Computed values

sodium oxide (Na2O) [Fd-3m], biaxially strained by +1% in the (111) plane | PET-OMAD-S+D3(BJ) (machine-learned potential) | elastic strain energy: 0.741 meV per atom | mean in-plane stress σ_∥ (positive = tensile): 0.278 GPa
Fe3Co2Pt4Ni3 [P2/m] | PET-OMat-S (machine-learned potential) | volume per atom: 12.8 Å^3/atom
Cd2Zn4S5Te [P3], biaxially strained by -3% in the (0001) plane | Stillinger-Weber (force field) | elastic strain energy: 21.28 meV per atom | mean in-plane stress σ_∥ (positive = tensile): -5.146 GPa
ordered Ge0.625Si0.375 [P-4m2] | MS2 (remark: doubtful: it includes the strain energy of another functional's geometry) | ΔE_f: 0.02 eV atom⁻¹
BaLiBi [P63/mmc] | PBEsol | ΔE_f: -0.88 eV atom⁻¹
Fe2CoAlC [P4/mmm] | PBEsol | magnetization M: 0.37 μ_B/atom
hexagonal mercuric oxide, biaxially strained by -1.5% in the (10-10) plane | r2SCAN+D3(BJ) | volume per atom: 16.0 Å^3/atom [measured: unstrained HgO (Imm2): volume 16.13 Å³/atom (diffraction)]
KNaPH [P3m1] | r2SCAN | volume per atom: 23.0 Å^3/atom
C10HgMn2O10 [P-1], biaxially strained by +3% in the (010) plane | r2SCAN+rVV10 | lattice parameter a: 6.271 Å | unit-cell edge length b: 6.047 Å | c: 9.522 Å | volumetric mass density: 2.783 g/cm³ | mean nearest-neighbour (NN) spacing: 1.268 Å | shortest center-to-vertex distance in the O coordination polyhedron: 1.144 Å [measured: C10HgMn2O10 (P-1): a = 6.325 Å (single crystal, single-crystal X-ray diffraction, on the paper's own axes)]
BaAsP2 [P-1] | HSE06 | lattice parameter a: 4.847 Å | unit-cell edge length b: 7.055 Å | c: 7.097 Å | volumetric mass density: 4.417 g/cm³ | mean nearest-neighbour (NN) spacing: 2.469 Å
C6H4FNO2 [P1], at a pressure of 2 GPa | HSE06+D3(BJ) | calculated minimum vertical band gap: 4.058 eV
boron nitride (BN) [P-6m2], +3% [1-100] uniaxial strain | DD-r2SCANH | calculated minimum vertical band gap: 6.734 eV [measured: BN (hexagonal (layered), P63/mmc): smallest direct gap 6.42 eV (film, 300 K, photocurrent excitation spectroscopy)]
SnPt2S2Se4 [P3m1], -2.4% [1-100] uniaxial strain | r2SCAN+D3(BJ) (remark: doubtful: the average over energy may be far from the value at the Fermi level itself, and can even change the other way) | mean density of states in a window of roughly ±0.2 eV centred on E_F: 0.084 states/eV per atom
BaSrZr2O6 [I-42m] | B3LYP | calculated bandgap energy: 5.49 eV
La4SbP2Se [P2/m] | r2SCAN | volume per atom: 29.8 Å^3/atom
TaSi3C4 [Amm2] | r2SCAN | ΔE_f: -0.04 eV atom⁻¹